First-principles data

Task: estimate the DFT (PBE) result for a (111)-oriented surface of ferrite (iron) (4.1 Å thin film).
Answer: surface energy 2.65 J/m²
Measurements on Fe (Im-3m) find a mean surface energy of 2.1 J/m² (generally measured just below the melting point).

Task: estimate the DFT (PBE) result for a (10-10)-oriented surface of wurtzite mercury sulfide (11.0 Å thin film).
Answer: mean nearest-neighbour distance 2.524 angstrom, geometric slab thickness excluding atomic radii 9.013 angstrom and minimum atomic pair distance r_min 2.458 angstrom

Q: What does PBE+D3(BJ) give for an isolated sheet of monoclinic ordered Hf₀.₅Zr₀.₅Se₃ [Pm] (1 monolayer) (remark: doubtful)?
A: The ionization potential (IP) is 5.22 eV.

Task: estimate the PBE+D3(BJ) result for an isolated sheet of monoclinic ordered Sb₂S₁.₅Se₁.₅ [P2/m] (thickness of 3 layers).
Answer: energy of cleavage 0.32 J/m²

Q: What does DFT (PBE) give for the point defect Nb_Ti in rhombohedral TiSiC₂ [R3m] (1-in-7 replacement)?
A: The total spin magnetic moment of the cell is 0.950 μ_B and the maximum local spin moment is 0.066 μ_B.

Q: What does GFN1-xTB (tight binding) give for the neutral point defect Si_Ge (site 1 of 2) in trigonal ordered Ge₀.₅Si₀.₅C [P3m1] (32-atom simulation cell, -1% equibiaxial strain parallel to (0001))?
A: The theoretical largest gap near E_F is 2.226 eV and the theoretical highest occupied to lowest unoccupied eigenvalue gap is 2.226 eV.

Task: estimate the r2SCAN meta-GGA result for LiCoF4 [P21/c] (remark: not the ground state).
Answer: maximum local spin moment 3.054 μ_B
In experiments on it, the ordered moment is 3.62 μB (for Co, at 2 K, by neutron diffraction, on a powder).

Task: estimate the DFT (PBEsol) result for triclinic La₂Pt₃AuSn₃Si [P1].
Answer: average distance between Sn and its 4 nearest neighbours 2.687 angstrom

Task: estimate the PBE+D3(BJ) result for a (100)-oriented surface of orthorhombic In₃Al₂As₂Sb₃ [Imm2] (6.7 Å thin film).
Answer: electron affinity (EA) 4.63 eV

Task: estimate the DFT (PBE) result for trigonal TiHfNbC₃ [P3m1] (remark: doubtful: it includes the strain energy of another functional's geometry).
Answer: enthalpy of formation -0.86 eV/atom

Q: What does PET-OMat-S (machine-learned potential) give for monoclinic Be₂Ge₂AsP₃ [Pm]?
A: The polycrystalline shear modulus in the Voigt-Reuss-Hill approximation is 53.09 GPa, the polycrystalline Young's modulus (Hill) is 128.5 GPa, the Γ-point frequency of the computational cell's topmost phonon branch is 568.0 cm⁻¹ and the mixing energy relative to BeGeAs₂ and BeGeP₂ in the R3m structure is 2.658 meV atom⁻¹.

Q: What does DFT (PBEsol) give for a (010) thin film of ordered In₀.₅Al₀.₅N (thickness ≈ 12 Å, indices referred to the ordered cell, Ga substituted for the outermost In)?
A: The theoretical band-gap energy is 1.33 eV.

Task: estimate the PET-OMAD-S (machine-learned potential) result for the neutral point defect V_Te in trigonal Sn₂S₂SeTe [P3m1] (relative to the pure elements, supercell of 24 atoms) (remark: doubtful: it includes the strain energy of another functional's geometry).
Answer: energy of formation 0.42 eV

Q: What does DFT (PBEsol) give for the point defect As_C (next to 4 Sn) in monoclinic Sn₂Si₃C₄Ge [Cm] (1-in-12 replacement)?
A: The N(E) within ~0.4 eV of E_F is 0.164 states/eV per atom.

Task: estimate the PET-MAD-S 1.6 (machine-learned potential) result for monoclinic BiSb₃Te₆ [Cm] (remark: doubtful: it includes the strain energy of another functional's geometry).
Answer: enthalpy of formation -0.09 eV/atom

Q: What does WC give for W substituting for Mo in Mo2C [Pbcn] (12.5% W)?
A: The N(E) within ~0.4 eV of E_F is 0.540 states/eV per atom.